Calculated properties

Q: What does r2SCAN meta-GGA give for monoclinic C₇H₃AgN₂O₂S [P2₁/c]?
A: The r²SCAN bandgap excluding SOC is 1.83 eV.

Q: What does r2SCAN meta-GGA give for monoclinic C1 Cl2 N2 Sr1 Yb1 [Cm]?
A: The r²SCAN bandgap excluding SOC is 0.94 eV.

Q: What does r2SCAN meta-GGA give for monoclinic Au1 Br3 Cs6 I2 [C2/m]?
A: The r²SCAN bandgap excluding SOC is 3.76 eV.

Task: estimate the r2SCAN meta-GGA result for monoclinic C₁₀H₁₂N₂O₅ [P2₁].
Answer: r²SCAN bandgap excluding SOC 3.77 eV

Task: estimate the r2SCAN meta-GGA result for orthorhombic lanthanum phosphate [Pnma].
Answer: r²SCAN bandgap excluding SOC 5.08 eV
As measured, LaPO4 (P21/c) has an optical gap of 8.0 eV (host exciton creation energy near 10 K).

Q: What does r2SCAN meta-GGA give for SrSnF6 [Fm-3m]?
A: The r²SCAN bandgap excluding SOC is 6.70 eV.

Task: estimate the r2SCAN meta-GGA result for rhombohedral O8 Pt1 Rb3 Y3 [R-3m].
Answer: r²SCAN bandgap excluding SOC 2.05 eV

Q: What does r2SCAN meta-GGA give for triclinic B1 Li1 Se3 [P-1]?
A: The r²SCAN bandgap excluding SOC is 1.65 eV.

Task: estimate the r2SCAN meta-GGA result for LiGaSnO4 [Imma].
Answer: r²SCAN bandgap excluding SOC 3.49 eV

Q: What does r2SCAN meta-GGA give for tetragonal Au1 Li1 O2 [I4₁22]?
A: The r²SCAN bandgap excluding SOC is 1.97 eV.

Task: estimate the r2SCAN meta-GGA result for hillite (Ca₂Zn(PO₄)₂·2H₂O).
Answer: r²SCAN bandgap excluding SOC 5.64 eV

Q: What does r2SCAN meta-GGA give for rhombohedral Ge1 Mg4 Si1 [R-3m]?
A: The r²SCAN bandgap excluding SOC is 0.43 eV.

Q: What does r2SCAN meta-GGA give for triclinic C₁₈H₂₀O₄ [P-1]?
A: The r²SCAN bandgap excluding SOC is 4.05 eV.

Task: estimate the r2SCAN meta-GGA result for monoclinic Ga1 H8 Li1 N4 [P2₁].
Answer: r²SCAN bandgap excluding SOC 3.59 eV

Task: estimate the r2SCAN meta-GGA result for trigonal Ca1 Cd1 Cl2 H2 O2 [P3m1].
Answer: r²SCAN bandgap excluding SOC 4.01 eV

Task: estimate the r2SCAN meta-GGA result for monoclinic Ca1 Pb1 S4 Sr2 [P2/m].
Answer: r²SCAN bandgap excluding SOC 2.60 eV

Task: estimate the r2SCAN meta-GGA result for orthorhombic Ga1 S5 Sr2 Y1 [Cmc2₁].
Answer: r²SCAN bandgap excluding SOC 2.23 eV

Q: What does r2SCAN meta-GGA give for monoclinic C₁₄H₁₀CdN₁₂S₂ [C2/c]?
A: The r²SCAN bandgap excluding SOC is 2.83 eV.

Q: What does r2SCAN meta-GGA give for trigonal Br6 Cd1 Zr1 [P-31c]?
A: The r²SCAN bandgap excluding SOC is 2.91 eV.

Q: What does r2SCAN meta-GGA give for orthorhombic Ag2 K2 Te4 Ti1 [C222]?
A: The r²SCAN bandgap excluding SOC is 1.01 eV.

Task: estimate the r2SCAN meta-GGA result for trigonal Cl6 K1 Na1 Te1 [P312].
Answer: r²SCAN bandgap excluding SOC 3.30 eV

Q: What does r2SCAN meta-GGA give for rhombohedral Ag3 Se3 Y1 [R-3]?
A: The r²SCAN bandgap excluding SOC is 1.14 eV.

Task: estimate the r2SCAN meta-GGA result for monoclinic As4 Ca3 Si2 [P2₁/c].
Answer: r²SCAN bandgap excluding SOC 1.12 eV

Task: estimate the r2SCAN meta-GGA result for trigonal Ga2 Mg2 S3 Te2 [P-3m1].
Answer: r²SCAN bandgap excluding SOC 1.63 eV

Task: estimate the r2SCAN meta-GGA result for orthorhombic In1 S4 Sb1 [Imma].
Answer: r²SCAN bandgap excluding SOC 0.29 eV

Task: estimate the r2SCAN meta-GGA result for hexagonal lanthanum oxytelluride [P6₃/mmc].
Answer: r²SCAN bandgap excluding SOC 1.42 eV

Q: What does r2SCAN meta-GGA give for Cs4RbCuO2Se [P4/mmm]?
A: The r²SCAN bandgap excluding SOC is 1.07 eV.

Q: What does r2SCAN meta-GGA give for orthorhombic Ag1 Br4 K2 Rb1 [Cmcm]?
A: The r²SCAN bandgap excluding SOC is 3.47 eV.

Task: estimate the r2SCAN meta-GGA result for Cs2KCu3P2 [R-3m].
Answer: r²SCAN bandgap excluding SOC 1.51 eV

Q: What does r2SCAN meta-GGA give for Cs3TeO3F3 [R3]?
A: The r²SCAN bandgap excluding SOC is 3.65 eV.

Task: estimate the r2SCAN meta-GGA result for LiSn2BrCl4 [C2/m].
Answer: r²SCAN bandgap excluding SOC 2.99 eV

Task: estimate the r2SCAN meta-GGA result for monoclinic C₁₄H₂₆N₂O₈ [C2].
Answer: r²SCAN bandgap excluding SOC 3.32 eV